Computed values

Q: What does LDA give for yttrium niobate [Cmmm] (P = 4.5 GPa)?
A: The average volume per atom is 13 Å^3/atom.
Experiment gives YNbO4 (C2/c) at ambient pressure a volume of 12.22 Å³/atom (diffraction).

Task: estimate the PET-MAD-S 1.6 (machine-learned potential) result for ZrSi2C3 [P63mc].
Answer: average volume per atom 12 Å^3/atom

Task: estimate the PET-OMAD-S (machine-learned potential) result for In3GaP4 [P-43m].
Answer: average volume per atom 24 Å^3/atom

Q: What does MACE-MPA-0 (machine-learned potential) give for YMnCo intermetallic [Imma] (under biaxial strain of +2% in the (001) plane)?
A: The average volume per atom is 17 Å^3/atom.

Q: What does PBEsol give for RuCaO2S [P4/mmm]?
A: The average volume per atom is 15 Å^3/atom.

Q: What does MEAM (force field) give for MnFeNi6 intermetallic [Cmmm] (under biaxial strain of +3% in the (001) plane)?
A: The average volume per atom is 12 Å^3/atom.

Task: estimate the PBEsol result for ordered CuIn0.5Al1.5 [Fmm2].
Answer: average volume per atom 16 Å^3/atom

Q: What does MACE-MPA-0 (machine-learned potential) give for ordered Sc0.5In0.25Al0.25N [P2/m]?
A: The average volume per atom is 11 Å^3/atom.